According to DFT-PBEsol, lithium ruthenium oxide (LiRuO3) (R-3c) has a density of states within about 0.4 eV of the Fermi level of 0.615 states/eV per atom.
When HfRh (Pm-3m) is measured, the volume is 16.80 Å³/atom (diffraction). According to hybrid DFT (HSE06), intermetallic HfRh (Pmma) has a volume of 17.3 Å³/atom.